Computed values

We ran revPBE+U on tetragonal MoRe₂O₉ in I4/mmm, tetragonal (I4/mmm ordering, 67% unlike pairs) and found that its average DOS within approximately ±0.4 eV of the Fermi level is 0.192 states/eV per atom.

We ran HSE06@PBE on orthorhombic ordered Sn₀.₅Ge₀.₂₅Si₀.₂₅O₂ in Cmm2, orthorhombic (-3.6% (010) biaxial strain) and found that its theoretical VBM–CBM gap is 4.1 eV.

When NiSc in Pm-3m (-3% biaxial strain in the (001) plane) is calculated with r²SCAN (remark: doubtful: the k-mesh, or the interpolation on it, may be too coarse), the average DOS within approximately ±0.2 eV of the Fermi level is 0.618 states/eV per atom.

When θ-aluminum oxide in C2/m, monoclinic is calculated with SevenNet-0 (machine-learned potential), the formation energy from the elements is -3.0 eV atom⁻¹. When Al2O3 (phase not stated) is measured, the formation enthalpy is -1676 kJ/mol, or -3.474 eV/atom (298.15 K).

When cubic RhIn in Pm-3m, cubic (in the MgRh lattice) is calculated with PBEsol (remark: without LO-TO splitting), the highest-frequency Γ mode without LO–TO splitting is 227 1/cm.

We ran PBE+U on monoclinic SnMn₃PbO₉ in Cc, monoclinic and found that its formation energy from the elements is -1.5 eV atom⁻¹.

We ran PBEsol on cubic rubidium cadmium bromide in Pm-3m, cubic and found that its frequency of the lowest Γ-point optical mode (negative values denote imaginary frequencies) is 23.59 1/cm and its signed birefringence (nε − nω) is 0.000.

We ran PBE on monoclinic ordered Ga₀.₅Al₀.₅NO₄ in C2, monoclinic and found that its mean atomic volume is 11 A^3/atom.

We ran PET-OMat-S (machine-learned potential) on potassium chloride and found that its mean atomic volume is 33 A^3/atom. In experiments on KCl (Fm-3m), the volume is 30.94 Å³/atom (diffraction).

We ran BKS (force field) on α-cristobalite SiO2 in P41212 and found that its energy relative to the C2/c phase is 103.8 meV atom⁻¹.

When orthorhombic B₃N₂P in Imm2, orthorhombic ([001]–[100] shear strain: +1.5%) is calculated with GFN1-xTB (tight binding) (remark: without LO-TO splitting), the highest-frequency Γ mode without LO–TO splitting is 982 1/cm.

We ran PBEsol on tetragonal HfAl₂PbO₆ in I-42m, tetragonal and found that its mean atomic volume is 10 A^3/atom.

When hexagonal ordered W₀.₂₅Mo₀.₇₅Se₂ in P-6m2, hexagonal is calculated with GFN1-xTB (tight binding), the mean atomic volume is 20 A^3/atom.

When hexagonal ordered Cd₀.₅Zn₀.₅S₀.₅Se₀.₅ in P-6m2, hexagonal is calculated with rev-vdW-DF2, the mean atomic volume is 26 A^3/atom.

We ran HSE06 on trigonal ordered CdSe₀.₅Te₀.₅ in P3m1, trigonal and found that its theoretical direct band gap is 1.037 eV.

When LiInHf2O6 in R3 (-1% uniaxial strain along [0001]) is calculated with WC, the mean atomic volume is 12 A^3/atom.